First-principles data

cubic perovskite AlBiO3 (No. 221), pressurized to 5 GPa / HSE06+D3(BJ) / computed bandgap energy 2.83 eV
Co2GePt (No. 225) / SevenNet-l3i5 (machine-learned potential) / E_form -0.09 eV/atom
NaSeTeY (No. 160) / WC / computed smallest valence-to-conduction band gap at the same k-point 2.168 eV
AlCo (No. 166), (0001) in-plane biaxial strain of +0.5% / PBE / strain perpendicular to the (0001) plane -0.227 %
Co3Cu4Ni (No. 5), (100) in-plane biaxial strain of -0.5% / MACE-MPA-0 (machine-learned potential) / V/N 11.4 Å³/atom
C2SiW (No. 156), pressurized to 16 GPa / r²SCAN / density of electronic states g(E) within roughly 0.4 eV on either side of the Fermi level 0.302 states/eV per atom
MoSb (P-6m2) / LDA / density of electronic states g(E) within roughly 0.2 eV on either side of the Fermi level 0.465 states/eV per atom / avg. Fermi velocity v_F 5.426 10⁵ m/s
magnesiochromite (Cr2MgO4) / PBE (remark: not the ground state) / volumetric mass density 4.274 g/cm3 / mean NN distance 2.000 Å / lattice constant a 8.423 Å / mean Mg-site bond distance (CN = 4) 1.995 Å; vs observed: density = 4.43 g/cm³ (spinel, calculated X-ray density), a = 8.333 Å (picrochromite, spinel, 299 K, X-ray diffraction)
CoMnNiPt (No. 47), (100) in-plane biaxial strain of -0.75% / MACE-MPA-0 (machine-learned potential) / V/N 12.8 Å³/atom
Hg2SbCl (R3m) / MACE-MPA-0 (machine-learned potential) / min. optical phonon freq. at Γ (imag. as negative) -36.02 1/cm
GeO8SiSn2 (No. 82) / SevenNet-0 (machine-learned potential) / compression modulus 180 GPa
Ga2NP (No. 123) / PBEsol / volumetric mass density 5.776 g/cm3 / mean NN distance 2.363 Å / lattice constant a 3.350 Å / unit-cell parameter c 4.725 Å / mean Ga-site bond distance (CN = 6) 2.367 Å
RuCo2NiSi8 (Cmmm), +1% biaxial strain in the (001) plane / LDA / density of electronic states g(E) within roughly 0.4 eV on either side of the Fermi level 0.349 states/eV per atom
MgO2Zn (No. 166), +0.5% axial strain in the [11-20] direction / rigid-ion Morse (force field) (remark: without LO-TO splitting) / highest Γ-point phonon frequency 707 1/cm
Si-III / vdW-DF2 / E − E(diamond structure) 226.0 meV atom⁻¹
C2HfSn (No. 156) / PBE / volumetric mass density 8.232 g/cm3 / mean NN distance 2.185 Å / lattice constant a 3.602 Å / unit-cell parameter c 17.30 Å / mean Sn-site bond distance (CN = 4) 2.208 Å
AlAs4Ga3 (No. 121), +3% axial strain in the [100] direction / rev-vdW-DF2 / electron band mass 0.04 m_0
CuPSr (No. 194) / PBEsol (remark: doubtful) / density of electronic states g(E) within roughly 0.2 eV on either side of the Fermi level 0.099 states/eV per atom
MgS3Se2Zn4 (No. 160), (0001) in-plane biaxial strain of -2.4% / HSE06 / computed smallest valence-to-conduction band gap at the same k-point 2.851 eV
Ba4RuCoO8 (Cmmm) / PBE+U / E_form -2.46 eV/atom
Ge2InSbTe5 (R3m) / r2SCAN+rVV10 / volumetric mass density 6.273 g/cm3 / mean NN distance 2.903 Å / lattice constant a 4.223 Å / unit-cell parameter c 52.43 Å / mean In-site bond distance (CN = 6) 2.988 Å; vs observed: Ge2InSbTe5 (trigonal, P-3m1): density = 6.4356 g/cm³ (X-ray density from lattice parameters)
CoFeMn2 (No. 99), (110)-plane biaxial strain: +1.5%, cell clamped out of plane / PBE / mean NN distance 2.453 Å / shortest Mn–X distance (X in the first shell) 2.463 Å / longest Mn–X distance (X = first-shell neighbor) 2.529 Å
L11 CuPt (No. 166) / r²SCAN / avg. Fermi velocity v_F 7.975 10⁵ m/s
Al2KNaTe4 (No. 97), -1.5% axial strain in the [001] direction / r²SCAN / strain energy per atom 1.494 meV atom⁻¹ / uniaxial stress (tension positive) -1.024 GPa
Ca2ZrTiO6 (P4mm) / PBE (remark: doubtful) / harmonic average of the effective mass of holes over crystal directions 1.532 m_0
Si5Sn (No. 119) / GFN1-xTB (tight binding) / min. optical phonon freq. at Γ (imag. as negative) 66.56 1/cm
cubic Laves phase Mn2Zr, magnetic ordering: ferromagnetic / r²SCAN / density of electronic states g(E) within roughly 0.2 eV on either side of the Fermi level 1.002 states/eV per atom / spin polarisation in the vicinity of the Fermi level 33.08 % / maximum atom-resolved spin moment 1.778 μ_B
antifluorite Li2Te (No. 225) / PBE0@PBE / computed bandgap energy 3.83 eV
Al2BGa2P5 (No. 160) / GFN1-xTB (tight binding) / elastic modulus C44 37.14 GPa / Poisson's ratio ν_H in the Hill approximation 0.293 / H_V (empirical estimate) 5.843 GPa / polycrystalline longitudinal elastic wave velocity v_l 6.660 km/s / polycrystalline transverse sound velocity 3.602 km/s / θ_D from elastic constants 441.0 K
beta-InSe (P63/mmc) / r2SCAN+rVV10 / compression modulus 28 GPa; vs observed: InSe (3-layer polytype, R3m): bulk modulus = 24 GPa (single crystal, single-crystal X-ray diffraction under pressure)
Ag2CoO4Sn (No. 12), magnetic ordering: ferromagnetic / PW91+U / maximum atom-resolved spin moment 2.727 μ_B
Ca4O6Pd (No. 167), (0001) in-plane biaxial strain of -3.6% / LAK / harmonic average of the effective mass of holes over crystal directions 2.011 m_0 / strain energy per atom 24.43 meV atom⁻¹ / mean in-plane stress σ_∥ (positive = tensile) -9.076 GPa